Task: estimate the GW (G0W0@PBEsol) result for cubic Hf3N4 [I-43d].
Answer: calculated band gap 1.70 eV
In the lab, it shows a band gap of 1.8 eV (cubic (c-Hf3N4)).

Task: estimate the CAM-B3LYP result for Li2V2Se3S [P3m1] (using the Li2Nb2Se3S cell parameters).
Answer: calculated band gap 2.62 eV

Q: What does PBEsol give for calcium carbide [P-1]?
A: The calculated band gap is 1.19 eV.

Q: What does AM05 give for bcc Si [Im-3m]?
A: The calculated band gap is 0.00 eV.
Experiment gives Si (diamond cubic, Fd-3m) a band gap of 1.12 eV (300 K, absorptance spectroscopy with Tauc analysis).

Q: What does r²SCAN give for Zr2TiV6Mn3 [Immm] (+1% uniaxial strain along [001], other dimensions held)?
A: The calculated band gap is 0.00 eV.

Task: estimate the HSE06+D3 result for SrBi2O4 [C2/m] (-2% biaxial strain parallel to (100)).
Answer: calculated band gap 3.95 eV

Task: estimate the HSE06 result for Sn3Si5C6Ge2 [P3m1] (+0.8% biaxial strain parallel to (0001)).
Answer: calculated band gap 0.00 eV

Q: What does HSE06 give for ScGa2YN4 [Pmm2]?
A: The calculated band gap is 2.45 eV.